Computed values

When ordered NaInSi0.5Ge1.5O6 [No. 1] is calculated with r2SCAN, the static dielectric constant is 8.2.
When Sr2LaFeRu2O9 [P-3m1] is calculated with r²SCAN+rVV10 (remark: doubtful: it includes the strain energy of another functional's geometry), the energy of mixing from Sr2LaFe3O9 and Sr2LaRu3O9 in the P-3m1 structure is -53.03 meV/atom.
We ran HSE06 on VCu2 [Cmcm] and found that its formation energy is 0.22 eV per atom.
When ordered Mg0.5Cd0.25Zn0.25Te [No. 115] is calculated with PBEsol, the hole mass (harmonic mean over directions) is 0.292 m_e, the shear modulus (Hill average) is 14.16 GPa, the Young's modulus (Hill average) is 38.03 GPa, the elastic constant C11 is 63.67 GPa and the elastic constant C12 is 22.52 GPa.
When delafossite CuGaO2 [R-3m] is calculated with PBEsol, the volume is 10.9 Å³ per atom. As measured, it has a volume of 11.32 Å³/atom (diffraction).
We ran WC on ZrCuIn [P63mc] and found that its lowest optical phonon at the zone centre (negative if imaginary) is 106.6 cm⁻¹.
When CaMgSi2Ge [No. 6] is calculated with PET-OMAD-S (machine-learned potential), the volume is 22.9 Å³ per atom.
We ran HISS on Sc2NiPd [No. 123] and found that its computed band gap is 0.00 eV.
When NiIr7 [No. 225] is calculated with HSE06, the volume is 13.8 Å³ per atom.
When Cd3Zn3S2Se4 [No. 156] is calculated with HSE06, the computed band gap is 1.79 eV.
When chalcopyrite MgSnP2 is calculated with PBEsol, the elastic constant C44 is 36.84 GPa, the highest zone-centre vibration of the computed cell is 359.7 cm⁻¹, the Poisson's ratio (Hill average) is 0.313, the longitudinal speed of sound in a polycrystal is 5.271 km/s, the transverse speed of sound in a polycrystal is 2.749 km/s and the elastic Debye temperature is 313.9 K.
When Y3PdZn2 [No. 123] is calculated with MACE-MPA-0 (machine-learned potential), the lowest optical phonon at the zone centre (negative if imaginary) is 61.32 cm⁻¹.